{"compound": "CuIn3Si2", "space_group": "P2/m", "method": "r2SCAN", "volume [Å³ per atom]": 23}
{"compound": "Cu2WO6", "space_group": "P4_2/mnm", "system": "NM calculation", "method": "r2SCAN", "volume [Å³ per atom]": 10}
{"compound": "CaFeCo8Si4", "space_group": "I4/mcm", "method": "r2SCAN", "volume [Å³ per atom]": 12}
{"compound": "Pb3ZrO5", "space_group": "Pca21", "method": "r2SCAN+rVV10", "volume [Å³ per atom]": 17}
{"compound": "Pd3InSi4", "space_group": "C2/m", "method": "r2SCAN", "volume [Å³ per atom]": 17}
{"compound": "TaReSe3", "space_group": "Pm", "system": "no spin", "method": "r2SCAN+rVV10", "volume [Å³ per atom]": 19}
{"compound": "Li2CdGe", "space_group": "Fm-3m", "method": "r2SCAN+D4", "volume [Å³ per atom]": 16}
{"compound": "CsTi3Te3", "space_group": "P6_3/m", "method": "r2SCAN", "volume [Å³ per atom]": 32}
{"compound": "Mn3InGaAs4", "space_group": "R3m", "method": "r2SCAN+rVV10", "volume [Å³ per atom]": 20}
{"compound": "LiGdHfO4", "space_group": "I-4m2", "method": "r2SCAN", "volume [Å³ per atom]": 14}
{"compound": "SiTeS4", "space_group": "P2_1/c", "method": "r2SCAN+rVV10", "volume [Å³ per atom]": 24}
{"compound": "Mn3PdSi", "space_group": "P2_12_12_1", "method": "r2SCAN", "volume [Å³ per atom]": 14}
{"compound": "BiPtAlSe4", "space_group": "I4/mcm", "method": "r2SCAN+rVV10", "volume [Å³ per atom]": 25}
{"compound": "HfTi3O5", "space_group": "Cm", "method": "r2SCAN+U", "volume [Å³ per atom]": 11}
{"compound": "Sc5Hf5Si6", "space_group": "Amm2", "method": "r2SCAN", "volume [Å³ per atom]": 19}
{"compound": "Mn2SnSiO6", "space_group": "P-1", "method": "r2SCAN+U+rVV10", "volume [Å³ per atom]": 12}
{"compound": "Cs2PbO3", "space_group": "Cmcm", "method": "r2SCAN+rVV10", "volume [Å³ per atom]": 22}
{"compound": "Y2ZnAs2Se", "space_group": "P6_3mc", "method": "r2SCAN+rVV10", "volume [Å³ per atom]": 24}
{"compound": "ScGa2AlO6", "space_group": "R3", "method": "r2SCAN", "volume [Å³ per atom]": 10}
{"compound": "Cu2Sc2O5", "space_group": "P2_1/m", "measured": "Cu2Sc2O5 (Pna21): volume = 11.26 Å³/atom (diffraction)", "method": "r2SCAN+U", "volume [Å³ per atom]": 12}
{"compound": "AgCuPdO2", "space_group": "C2/m", "method": "r2SCAN", "volume [Å³ per atom]": 13}
{"compound": "Sc3ZrCo3Pd4Sn4", "space_group": "R3m", "method": "r2SCAN", "volume [Å³ per atom]": 18}
{"compound": "SeO2", "space_group": "Pbcm", "system": "NM calculation", "measured": "SeO2 (P42/mbc): volume = 14.75 Å³/atom (286 K, diffraction)", "method": "r2SCAN+rVV10", "volume [Å³ per atom]": 14}
{"compound": "AlCr7O12", "space_group": "P3", "method": "r2SCAN+U", "volume [Å³ per atom]": 10}
{"compound": "Ni3InP5", "space_group": "Pmn2_1", "method": "r2SCAN+rVV10", "volume [Å³ per atom]": 15}
{"compound": "BiIr2O7", "space_group": "Imm2", "method": "r2SCAN+rVV10", "volume [Å³ per atom]": 13}
{"compound": "Ge5OSe4", "space_group": "C2", "method": "r2SCAN+rVV10", "volume [Å³ per atom]": 22}
{"compound": "Sr2FeCrO5", "space_group": "P6_3/mmc", "method": "r2SCAN+U", "volume [Å³ per atom]": 15}
{"compound": "Sr5GeAs2", "space_group": "P-1", "method": "r2SCAN", "volume [Å³ per atom]": 34}
{"compound": "MnFe3Al8", "space_group": "P42/mnm", "method": "PBEsol", "volume [Å³ per atom]": 13}
{"compound": "Th3Mn3Fe8B4", "space_group": "P6/mmm", "method": "r2SCAN", "volume [Å³ per atom]": 13}
{"compound": "CoGaB", "space_group": "C2/m", "method": "r2SCAN", "volume [Å³ per atom]": 11}